DFT results

According to PBE, monoclinic InGaAl4N6 [Cm, No. 8] has a lattice parameter a of 16.76 angstrom, a lattice constant b of 3.204 angstrom, a cell parameter along the c axis of 5.202 angstrom, a density of 4.475 g cm⁻³, a mean nearest-neighbour (NN) spacing of 1.925 angstrom and a conventional unit cell angle β of 90.20 °.
At the PBEsol level, rhombohedral Cd5Zn3SSe7 [R3m, No. 160] (-2.4% isotropic strain within the (0001) plane) shows a lattice parameter a of 4.049 angstrom, a cell parameter along the c axis of 83.75 angstrom, a density of 5.625 g cm⁻³, a mean nearest-neighbour (NN) spacing of 2.506 angstrom, a shortest center-to-vertex distance in the Cd coordination polyhedron of 2.500 angstrom and a longest Cd–X distance (X = first-shell neighbor) of 2.626 angstrom.
At the PBEsol level, tetragonal NaKMnF4 [I4mm, No. 107] shows a lattice parameter a of 4.166 angstrom, a cell parameter along the c axis of 12.50 angstrom, a density of 2.955 g cm⁻³ and a mean nearest-neighbour (NN) spacing of 2.157 angstrom.
At the PBE level, orthorhombic PtNiAl2 [Pmn21, No. 31] (uniaxially strained by -1.5% along [010]) shows a lattice parameter a of 4.159 angstrom, a lattice constant b of 5.140 angstrom, a cell parameter along the c axis of 5.224 angstrom, a density of 9.151 g cm⁻³, a mean nearest-neighbour (NN) spacing of 2.513 angstrom and a shortest center-to-vertex distance in the Al coordination polyhedron of 2.480 angstrom.
At the LDA level, hexagonal Au2AgSn [P-6m2, No. 187] (-2% isotropic strain within the (0001) plane) shows a lattice parameter a of 4.081 angstrom, a cell parameter along the c axis of 5.644 angstrom, a density of 12.66 g cm⁻³, a mean nearest-neighbour (NN) spacing of 2.740 angstrom, a shortest center-to-vertex distance in the Sn coordination polyhedron of 2.760 angstrom and a longest Sn–X distance (X = first-shell neighbor) of 2.760 angstrom.
At the rev-vdW-DF2 level, BAs [P63/mmc] (+3% biaxial strain in the (0001) plane) shows a lattice parameter a of 3.491 angstrom, a cell parameter along the c axis of 7.319 angstrom, a density of 3.687 g cm⁻³, a mean nearest-neighbour (NN) spacing of 2.015 angstrom, a shortest center-to-vertex distance in the B coordination polyhedron of 2.015 angstrom and a longest B–X distance (X = first-shell neighbor) of 2.015 angstrom. Experimentally, unstrained BAs (zincblende, F-43m) has a density of 5.22 g/cm³ (300 K).
According to PBE, orthorhombic disodium chromate (remark: doubtful) has a lattice parameter a of 5.984 angstrom, a lattice constant b of 9.362 angstrom, a cell parameter along the c axis of 7.171 angstrom, a density of 2.678 g cm⁻³ and a mean nearest-neighbour (NN) spacing of 1.856 angstrom. Measurements on it find a = 5.862, b = 9.251, c = 7.145 Å (diffraction, on the paper's own axes) and a density of 2.723 g/cm³ (orthorhombic, 298 K).
At the PBE level, CdZnSn2O6 [R3] shows a lattice parameter a of 5.478 angstrom, a cell parameter along the c axis of 14.70 angstrom, a density of 6.665 g cm⁻³, a mean nearest-neighbour (NN) spacing of 2.088 angstrom, a shortest center-to-vertex distance in the Cd coordination polyhedron of 2.232 angstrom and a longest Cd–X distance (X = first-shell neighbor) of 2.502 angstrom.
At the PBE level, rhombohedral La2PbHfO6 [R-3, No. 148] (+3% isotropic strain within the (0001) plane) shows a lattice parameter a of 6.392 angstrom, a cell parameter along the c axis of 14.68 angstrom, a density of 7.284 g cm⁻³, a mean nearest-neighbour (NN) spacing of 2.233 angstrom, a shortest center-to-vertex distance in the O coordination polyhedron of 2.120 angstrom and a longest O–X distance (X = first-shell neighbor) of 2.120 angstrom.
According to PBEsol, rhombohedral PbSnSTe [R3m, No. 160] has a lattice parameter a of 4.311 angstrom, a cell parameter along the c axis of 21.03 angstrom, a density of 7.148 g cm⁻³, a mean nearest-neighbour (NN) spacing of 2.975 angstrom, a shortest center-to-vertex distance in the Pb coordination polyhedron of 2.980 angstrom and a longest Pb–X distance (X = first-shell neighbor) of 3.191 angstrom.
At the rVV10 level, orthorhombic ordered GeTe0.5Se0.5 [Pmc21, No. 26] (+2.4% isotropic strain within the (001) plane) shows a lattice parameter a of 4.233 angstrom, a lattice constant b of 4.655 angstrom, a cell parameter along the c axis of 11.61 angstrom, a density of 5.106 g cm⁻³, a mean nearest-neighbour (NN) spacing of 2.673 angstrom and a shortest center-to-vertex distance in the Ge coordination polyhedron of 2.579 angstrom.
According to r²SCAN, LiNbO3-type InFeO3 (remark: not the ground state) has a lattice parameter a of 5.302 angstrom, a cell parameter along the c axis of 14.14 angstrom, a density of 6.330 g cm⁻³, a mean nearest-neighbour (NN) spacing of 1.978 angstrom, a shortest center-to-vertex distance in the O coordination polyhedron of 1.941 angstrom and a longest O–X distance (X = first-shell neighbor) of 2.239 angstrom.
At the r²SCAN level, ZrMoN2 [P3m1] shows a lattice parameter a of 2.986 angstrom, a cell parameter along the c axis of 17.33 angstrom, a density of 8.013 g cm⁻³ and a mean nearest-neighbour (NN) spacing of 2.231 angstrom.
According to PBE, monoclinic Tm2CoPbGe [C2/m, No. 12] has a lattice parameter a of 10.58 angstrom, a lattice constant b of 4.215 angstrom, a cell parameter along the c axis of 10.55 angstrom and a conventional unit cell angle β of 114.4 °.
At the PBE level, trigonal Na2SO [P31m, No. 157] (-2% isotropic strain within the (0001) plane) shows a lattice parameter a of 7.032 angstrom, a cell parameter along the c axis of 4.891 angstrom, a density of 2.236 g cm⁻³, a mean nearest-neighbour (NN) spacing of 2.052 angstrom, a shortest center-to-vertex distance in the Na coordination polyhedron of 2.277 angstrom and a longest Na–X distance (X = first-shell neighbor) of 2.493 angstrom.
According to PBEsol, CuPt-ordered In0.5Ga0.5Sb [R3m, No. 160] (+1.5% isotropic strain within the (0001) plane) has a lattice parameter a of 4.534 angstrom, a cell parameter along the c axis of 21.75 angstrom, a density of 5.506 g cm⁻³, a mean nearest-neighbour (NN) spacing of 2.709 angstrom, a shortest center-to-vertex distance in the In coordination polyhedron of 2.798 angstrom and a longest In–X distance (X = first-shell neighbor) of 2.822 angstrom.
According to PBEsol, monoclinic Sn2Ge5Se7 [C2/m, No. 12] (uniaxially strained by -2% along [001]) has a lattice parameter a of 17.51 angstrom, a lattice constant b of 4.032 angstrom, a cell parameter along the c axis of 9.699 angstrom, a density of 6.023 g cm⁻³, a mean nearest-neighbour (NN) spacing of 2.757 angstrom and a shortest center-to-vertex distance in the Ge coordination polyhedron of 2.710 angstrom.
At the PBE level, monoclinic ordered In0.5Al0.5Sb [Cm, No. 8] (+0.5% isotropic strain within the (100) plane) shows a lattice parameter a of 6.420 angstrom, a lattice constant b of 5.774 angstrom, a cell parameter along the c axis of 6.438 angstrom, a density of 6.121 g cm⁻³, a mean nearest-neighbour (NN) spacing of 2.858 angstrom and a shortest center-to-vertex distance in the In coordination polyhedron of 2.973 angstrom.
According to PBEsol, tetragonal Ti2Ga2SnGe [P4mm, No. 99] (-3.6% isotropic strain within the (001) plane) has a lattice parameter a of 3.889 angstrom, a cell parameter along the c axis of 6.602 angstrom, a density of 7.093 g cm⁻³, a mean nearest-neighbour (NN) spacing of 2.645 angstrom, a shortest center-to-vertex distance in the Sn coordination polyhedron of 2.600 angstrom and a longest Sn–X distance (X = first-shell neighbor) of 2.872 angstrom.
According to PBEsol, triclinic InGa3Al2P2As4 [P1, No. 1] (uniaxially strained by -1% along [100]) has a lattice parameter a of 6.858 angstrom, a lattice constant b of 6.921 angstrom, a cell parameter along the c axis of 6.949 angstrom, a density of 4.537 g cm⁻³, a mean nearest-neighbour (NN) spacing of 2.405 angstrom and a shortest center-to-vertex distance in the As coordination polyhedron of 2.428 angstrom.
At the PBE+D3(BJ) level, trigonal NbW3S6Se2 [P3m1, No. 156] shows a lattice parameter a of 3.221 angstrom, a cell parameter along the c axis of 24.36 angstrom, a density of 7.549 g cm⁻³ and a mean nearest-neighbour (NN) spacing of 2.443 angstrom.
According to PBE, ZrSn3S8 [R-3m] (-2% uniaxial strain along [0001]) has a lattice parameter a of 7.494 angstrom, a cell parameter along the c axis of 17.87 angstrom, a density of 4.035 g cm⁻³, a mean nearest-neighbour (NN) spacing of 2.594 angstrom, a shortest center-to-vertex distance in the S coordination polyhedron of 2.589 angstrom and a longest S–X distance (X = first-shell neighbor) of 2.602 angstrom.
At the r²SCAN level, tetragonal In5Bi3 [I4/mcm, No. 140] (at 2 GPa) shows a lattice parameter a of 8.324 angstrom, a cell parameter along the c axis of 12.82 angstrom, a density of 8.983 g cm⁻³, a mean nearest-neighbour (NN) spacing of 3.165 angstrom, a shortest center-to-vertex distance in the In coordination polyhedron of 3.144 angstrom and a longest In–X distance (X = first-shell neighbor) of 3.839 angstrom. In the lab, In5Bi3 (I4/mcm) at ambient pressure shows a = 8.544, c = 12.68 Å (X-ray powder diffraction).
According to PBE, tetragonal MnFeNi6 [P4/mmm, No. 123] (-2.4% isotropic strain within the (110) plane) has a lattice parameter a of 3.547 angstrom, a cell parameter along the c axis of 6.940 angstrom, a density of 8.811 g cm⁻³, a mean nearest-neighbour (NN) spacing of 2.455 angstrom, a shortest center-to-vertex distance in the Ni coordination polyhedron of 2.455 angstrom and a longest Ni–X distance (X = first-shell neighbor) of 2.560 angstrom.
According to PBE, rhombohedral KH3F4 [R-3c, No. 167] (uniaxially strained by +1.5% along [1-100]) has a lattice parameter a of 7.518 angstrom, a cell parameter along the c axis of 12.82 angstrom, a density of 1.893 g cm⁻³, a mean nearest-neighbour (NN) spacing of 1.268 angstrom, a shortest center-to-vertex distance in the K coordination polyhedron of 2.737 angstrom and a longest K–X distance (X = first-shell neighbor) of 2.762 angstrom. Measurements on unstrained KH3F4 (R-3c) find a = 7.458, c = 11.818 Å (crystal structure determination).
According to PBEsol, rhombohedral Cs4HfZrI12 [R-3m, No. 166] has a lattice parameter a of 8.159 angstrom, a cell parameter along the c axis of 39.89 angstrom, a density of 5.034 g cm⁻³, a mean nearest-neighbour (NN) spacing of 3.112 angstrom, a shortest center-to-vertex distance in the I coordination polyhedron of 2.828 angstrom and a longest I–X distance (X = first-shell neighbor) of 2.846 angstrom.
According to r²SCAN, monoclinic Pb2SnSeTe2 [Cm, No. 8] has a lattice parameter a of 23.41 angstrom, a lattice constant b of 4.494 angstrom, a cell parameter along the c axis of 7.888 angstrom, a density of 7.356 g cm⁻³, a mean nearest-neighbour (NN) spacing of 3.036 angstrom and a conventional unit cell angle β of 109.4 °.
According to PBE+D3(BJ), hexagonal indium(II) telluride (InTe) [P63/mmc, No. 194] has a lattice parameter a of 4.310 angstrom, a cell parameter along the c axis of 17.54 angstrom, a density of 5.706 g cm⁻³, a mean nearest-neighbour (NN) spacing of 2.823 angstrom, a shortest center-to-vertex distance in the Te coordination polyhedron of 2.859 angstrom and a longest Te–X distance (X = first-shell neighbor) of 2.859 angstrom. Experimentally, InTe (I4/mcm) has a density of 6.29 g/cm³ (298 K).
At the PBE level, trigonal Al3PAsSb [P3m1, No. 156] (at 6 GPa) shows a lattice parameter a of 4.002 angstrom, a cell parameter along the c axis of 9.859 angstrom, a density of 3.747 g cm⁻³, a mean nearest-neighbour (NN) spacing of 2.409 angstrom, a shortest center-to-vertex distance in the P coordination polyhedron of 2.338 angstrom and a longest P–X distance (X = first-shell neighbor) of 2.404 angstrom.
At the r²SCAN level, tetragonal ordered Mg0.2Zn0.8O [I-4m2, No. 119] (at 2.5 GPa) shows a lattice parameter a of 3.213 angstrom, a cell parameter along the c axis of 22.58 angstrom, a density of 5.212 g cm⁻³, a mean nearest-neighbour (NN) spacing of 1.961 angstrom, a shortest center-to-vertex distance in the Zn coordination polyhedron of 1.966 angstrom and a longest Zn–X distance (X = first-shell neighbor) of 1.970 angstrom.
According to PBE+U, cubic BaFe3Mn4O12 [Im-3, No. 204] has a lattice parameter a of 7.581 angstrom.
At the PBE level, Mn2Ir5ZnP2 [Pbam] shows a lattice parameter a of 9.159 angstrom, a lattice constant b of 9.190 angstrom and a cell parameter along the c axis of 3.436 angstrom.